Calculated properties

Formula  Symmetry  System  Method  Atomic volume [Å^3/atom]  measured
ScGaAlN3  I4mm  at 10 GPa  GGA-PBEsol  9.4  -
Al1 As1 Ga3 P3  R3m  -  HSE06 hybrid DFT  21.0  -
Sr2HfPtO6  C2/m  -1.5% biaxial strain in the (001) plane  r2SCAN meta-GGA  12.8  -
Bi1 Ge1 O5 Sb1  Cm  +2.4% uniaxial deformation along [001]  r2SCAN0  14.6  -
Ag2 Al1 Li1  Fm-3m  -  GGA-PBEsol  15.2  volume = 15.74 Å³/atom (diffraction)
N1 Zr2  P4_2/mnm  -  HSE06 hybrid DFT  15.9  -
Ga3As2Sb  P3m1  -  PET-OMAD-S (machine-learned potential)  24.6  -
cubic CaZrF6  -  -  HSE06 hybrid DFT  19.5  -
Cu3Au-type Pt3Ti  -  -  WC  14.9  volume = 14.80 Å³/atom (diffraction)
Ga1 Sb1 Ti1  P4/nmm  -  PET-OMat-S (machine-learned potential)  19.4  -
Y2Cu6B  Fm-3m  -  vdW-DF2  16.5  -
Br6 Ir1 Li1 Rb2  P-3m1  -  PET-OMat-S (machine-learned potential)  32.6  -
MgSn2  P-62m  -  GGA-PBEsol  24.6  -
C54 TiGe2  -  -  GGA-PBEsol  15.5  volume = 15.97 Å³/atom (diffraction)
Ge1 Sc2 Se1  R-3m  -  r2SCAN+D3(BJ)+SOC  20.5  -
Ag1 Ru1 Sn1 Zn1  F-43m  -  HSEsol  15.8  -
Ag2 Sb1  Fm-3m  -  HSE06 hybrid DFT  23.4  -
Hf3 O8 Si1  I-42m  -  GGA-PBEsol  10.5  -
Bi1 Ga2 O8 Sb1  Immm  -  GGA-PBEsol  11.3  -
Hg2 Mg1 S4 Sn1  I-42m  -  r2SCAN meta-GGA  26.8  -
Co1 Ir1 Nb1 Ru1  Pmmm  -  vdW-DF3-opt2  13.8  -
Al1 Pt3  Pm-3m  -  HSE06 hybrid DFT  14.6  -
Au1 Er1 Y2 Zn2  P-3m1  -  GGA-PBEsol  21.9  -
NbWV2Ge2  P4mm  -  OFR2  14.7  -